{"compound": "bixbyite lutetium sesquioxide", "method": "B3LYP", "calculated electronic band gap [eV]": 5.6, "experiment": "band gap = 5.8 eV (cubic)"}
{"compound": "potassium metasilicate (K2SiO3)", "space_group": "P2_1/c, no. 14", "method": "r2SCAN0", "calculated electronic band gap [eV]": 6.7}
{"compound": "Bi12SiO20", "space_group": "I23", "method": "B3LYP", "calculated electronic band gap [eV]": 4.0, "experiment": "band gap = 3.4 eV (80 K, photocurrent excitation)"}
{"compound": "gold monoselenide (AuSe)", "space_group": "C2/m, no. 12", "method": "HSE06+D3", "calculated electronic band gap [eV]": 0.0, "experiment": "band gap = 0.7 eV (β, bulk)"}
{"compound": "K2Ca(CO3)2", "space_group": "R-3m", "method": "r2SCANh", "calculated electronic band gap [eV]": 6.0}
{"compound": "3C-carborundum", "method": "rVV10", "calculated electronic band gap [eV]": 1.6, "experiment": "band gap = 2.4 eV (beta)"}
{"compound": "rock-salt VN", "space_group": "Fm-3m", "method": "r2SCAN0", "calculated electronic band gap [eV]": 2.7, "experiment": "band gap = 0 eV (NaCl type, a metal, no gap)"}
{"compound": "ZrTe3O8", "space_group": "Ia-3", "method": "HSEsol", "calculated electronic band gap [eV]": 5.2}
{"compound": "zero-dimensional perovskite Cs4PbBr6", "space_group": "R-3c", "system": "on the r2SCAN+rVV10 structure", "method": "hybrid DFT (HSE06)", "calculated electronic band gap [eV]": 4.7, "experiment": "optical gap = 3.94 eV (single crystal, 295 K, optical absorption)"}
{"compound": "CaFe2O4-type strontium indium oxide", "method": "SCAN", "calculated electronic band gap [eV]": 2.5, "experiment": "optical gap = 3.8 eV (from a Tauc plot, at an unstated temperature, by diffuse reflectance, on a powder)"}
{"compound": "orthorhombic stannous selenide", "space_group": "Pnma, no. 62", "method": "PBE0", "calculated electronic band gap [eV]": 1.8, "experiment": "band gap = 0.88 eV (B29)"}
{"compound": "rhombohedral silver tantalate", "space_group": "R3c, no. 161", "system": "on the r2SCAN structure", "method": "DD-r2SCANH with spin-orbit coupling", "calculated electronic band gap [eV]": 3.7}
{"compound": "lithium azide (LiN3)", "space_group": "C2/m, no. 12", "method": "r2SCAN0", "calculated electronic band gap [eV]": 6.2}
{"compound": "TlBiS2", "space_group": "R-3m", "method": "MS2", "calculated electronic band gap [eV]": 0.6, "experiment": "band gap = 0.4 eV"}
{"compound": "monoclinic nickel tungsten oxide", "method": "hybrid DFT (HSE06)", "calculated electronic band gap [eV]": 4.1, "experiment": "band gap = 3.0 eV (monoclinic wolframite, powder, 300 K, optical absorption)"}
{"compound": "orthoferrite YFO", "method": "DFT (r2SCAN)", "calculated electronic band gap [eV]": 1.7, "experiment": "band gap = 2.58 eV (indirect, n-type)"}
{"compound": "trilead tetraoxide (Pb3O4)", "space_group": "P4_2/mbc, no. 135", "system": "on the r2SCAN structure", "method": "evGW0", "calculated electronic band gap [eV]": 2.6, "experiment": "band gap = 2.25 eV (red lead)"}
{"compound": "rock-salt rubidium bromide", "system": "on the r2SCAN+rVV10 structure", "method": "HISS", "calculated electronic band gap [eV]": 6.1, "experiment": "band gap = 7.2 eV (rock salt, mostly low-temperature values)"}
{"compound": "Ba2InSmTe5", "space_group": "Cmc2_1, no. 36", "system": "on the r2SCAN+rVV10 structure", "method": "DD-r2SCANH", "remark": "4f levels left out", "calculated electronic band gap [eV]": 1.6}
{"compound": "N8Si5Sr2", "space_group": "Pmn2_1, no. 31", "system": "on the r2SCAN structure", "method": "B3LYP", "calculated electronic band gap [eV]": 4.9, "experiment": "optical gap = 4.68 eV (at an unstated temperature, by diffuse reflection, on a powder)"}
{"compound": "cubic caesium lead chloride", "space_group": "Pm-3m, no. 221", "method": "r2SCANh", "calculated electronic band gap [eV]": 2.9}
{"compound": "BFe2O12P3", "space_group": "P6_3/m, no. 176", "method": "DFT (r2SCAN)", "calculated electronic band gap [eV]": 2.3}
{"compound": "defect chalcopyrite HgGa2S4", "space_group": "I-4", "system": "on the r2SCAN structure", "method": "B3LYP", "calculated electronic band gap [eV]": 2.9, "experiment": "band gap = 2.84 eV (300 K, same data interpreted as direct gap, unpolarized, optical measurements)"}
{"compound": "rock-salt holmium(III) nitride", "system": "on the r2SCAN structure", "method": "PBE0", "remark": "4f levels left out", "calculated electronic band gap [eV]": 1.5, "experiment": "HoN (Fm-3m): smallest direct gap = 1.48 eV (film, optical spectroscopy)"}